compound	space group	case	expt.	functional	volume [Å3/atom]
NbWTi2O8	Pm	(001) biaxial strain, ε = -1.5%	-	PET-OMat-S (machine-learned potential)	11.4
CoPtPdNi	Cmmm	+1.5% uniaxial strain along [001]	-	DFT-PBE	13.5
alpha-elemental iron	-	-	volume = 11.84 Å³/atom (diffraction)	DFT-r2SCAN	11.7
CdZnS2	P-4m2	(001) biaxial strain, ε = +1.5%	-	Stillinger-Weber (force field)	22.5
CaGeCO	P3m1	-	-	MACE-MPA-0 (machine-learned potential)	17.0
Ti3Co3Ge2Si	P-6	+2.4% uniaxial strain along [1-100]	-	MACE-MPA-0 (machine-learned potential)	13.7
PbZn4Se5	I4/mmm	-	-	MACE-MPA-0 (machine-learned potential)	21.8
In2Ga3AlAs6	P3m1	-	-	CHGNet 0.3.0 (machine-learned potential)	25.6
Pt4Ge3Si3	P-6m2	-	-	DFT-PBE	17.3
ZnGeTi2O6	R3	-	-	DFT-PBE	11.4
In3AlP3Sb	Pmm2	-	-	DFT-PBEsol	26.2
InScAl2O6	P21/c	(001) biaxial strain, ε = +0.5%	-	DFT-PBE	11.3
hexagonal Na3Sb	P63/mmc	-2.4% biaxial strain in the (11-20) plane	unstrained Na3Sb (P63/mmc): volume = 29.48 Å³/atom (diffraction)	SevenNet-l3i5 (machine-learned potential)	29.0
Zr3Ge2O10	I4/mmm	P = 1.5 GPa	-	PET-OMat-S (machine-learned potential)	10.5
Sr4Fe4O11	Cmmm	uniaxial [001] strain of -1%	unstrained Sr4Fe4O11 (Cmmm): volume = 12.17 Å³/atom (diffraction)	DFT-PBEsol	11.5
WV3P4	P-3m1	-	-	DFT-PBEsol	13.3
K4PbTe3	I4/mcm	-	-	DFT-PBEsol	35.2
TiSn2Si3O12	P2	-	-	DFT-PBEsol	15.1
TiCo	Pm-3m	P = 8 GPa	-	DFT-PBEsol	12.2
PdCoSi	P-62m	-	-	PET-OMat-S (machine-learned potential)	12.7
Ba2ScNbO6	Pmm2	-	-	DFT-PBEsol	14.0
SrCaRuTaO6	F-43m	-	-	DFT-PBEsol	12.3
SiGe	P-3m1	-	-	DFT (LDA)	21.1
anatase-type zirconium oxide	I41/amd	-	ZrO2 (P21/c): volume = 11.72 Å³/atom (diffraction)	DFT-PBE	14.6